First-principles data

compound & space group & case & observed & theory & remark & result \\
\hline
Li$_6$F$_5$Br & #10 & - & - & PBE & doubtful & hole effective mass (harmonic mean over directions) 0.574 m₀ \\
InLiSeTe & #24 & - & - & PBE & - & hole effective mass (harmonic mean over directions) 0.390 m₀ \\
Hf$_2$Sr$_2$O$_5$Te & #97 & pressurized to 4 GPa & - & r2SCAN & - & hole effective mass (harmonic mean over directions) 0.369 m₀ \\
NbTaLi$_2$O$_6$ & #148 & pressurized to 3 GPa & - & PBE & - & hole effective mass (harmonic mean over directions) 1.706 m₀ \\
Ruddlesden-Popper Sr2SnO4 & I4/mmm & +2% biaxial strain in the (100) plane & - & PBEsol & - & hole effective mass (harmonic mean over directions) 1.361 m₀; energy relative to the unstrained structure 9.425 meV/atom; mean in-plane normal stress in the tension-positive convention 5.092 GPa \\
ordered PbS$_{0.2}$Te$_{0.8}$ & #139 & pressurized to 0.5 GPa & - & PBE & - & hole effective mass (harmonic mean over directions) 0.137 m₀ \\
TiSiC$_2$ & #160 & - & - & BLYP & - & hole effective mass (harmonic mean over directions) 1.491 m₀ \\
LaCaBaAsO$_6$ & #216 & - & - & PBE & doubtful & hole effective mass (harmonic mean over directions) 1.671 m₀ \\
Y2Al3N5 & R-3m & - & - & PBEsol & - & hole effective mass (harmonic mean over directions) 0.431 m₀ \\
Ga$_3$B$_2$P$_5$ & #160 & - & - & LDA & - & hole effective mass (harmonic mean over directions) 0.244 m₀ \\
Ge$_2$SnTiO$_6$ & #123 & - & - & mBJ & - & hole effective mass (harmonic mean over directions) 1.473 m₀ \\
Ga$_2$CdS$_4$ & #227 & at the lattice parameters of CdAl$_2$S$_4$ & unstrained Ga2CdS4 (I-4): hole mass = 0.59 m_e (single crystal, 10 K, analysis of measured exciton spectra) & LDA & - & hole effective mass (harmonic mean over directions) 0.649 m₀ \\
HfSi$_3$O$_8$ & #5 & pressurized to 9 GPa & - & PBEsol & doubtful & hole effective mass (harmonic mean over directions) 1.496 m₀ \\
ordered SnS$_{1.75}$Se$_{0.25}$ & #160 & - & - & BLYP & doubtful & hole effective mass (harmonic mean over directions) 1.128 m₀ \\
TaGaSr$_2$O$_6$ & #87 & (001) in-plane biaxial strain of +1% & - & PBE & doubtful & hole effective mass (harmonic mean over directions) 1.520 m₀ \\
SnSi$_6$C$_7$ & #160 & - & - & r2SCAN & - & hole effective mass (harmonic mean over directions) 0.605 m₀ \\
Ta$_2$O$_5$ & #65 & (001) plane strained biaxially by +1%, remaining dimensions unchanged & - & rev-vdW-DF2 & - & hole effective mass (harmonic mean over directions) 2.076 m₀; energy relative to the unstrained structure 4.840 meV/atom; mean in-plane normal stress in the tension-positive convention 5.504 GPa \\
WSeTe & #187 & (0001) in-plane biaxial strain of -0.75% & - & rev-vdW-DF2 & - & hole effective mass (harmonic mean over directions) 0.651 m₀; energy relative to the unstrained structure 1.600 meV/atom; mean in-plane normal stress in the tension-positive convention -1.440 GPa \\
AlGa$_3$PAs$_3$ & #8 & - & - & r2SCAN & - & hole effective mass (harmonic mean over directions) 0.185 m₀ \\
ordered In$_{0.25}$Ga$_{0.75}$N & #7 & - & - & vdW-DF-cx & - & hole effective mass (harmonic mean over directions) 0.296 m₀ \\
GaSc$_2$N$_3$ & #71 & - & - & PBEsol & - & hole effective mass (harmonic mean over directions) 0.427 m₀ \\
Sr$_3$AsCl$_3$ & #221 & at the lattice parameters of Sr$_3$PCl$_3$ & - & RPBE+D3 & - & hole effective mass (harmonic mean over directions) 0.364 m₀ \\
YLu2F9 & P-3m1 & - & - & PBEsol & doubtful & hole effective mass (harmonic mean over directions) 2.350 m₀ \\
ordered Hf$_{0.25}$Ti$_{0.75}$O$_2$ & #12 & +3% strain along the [010] axis, no transverse cell relaxation & - & PBEsol & - & hole effective mass (harmonic mean over directions) 2.127 m₀; energy relative to the unstrained structure 13.60 meV/atom; uniaxial stress (+ tensile, − compressive) 13.48 GPa \\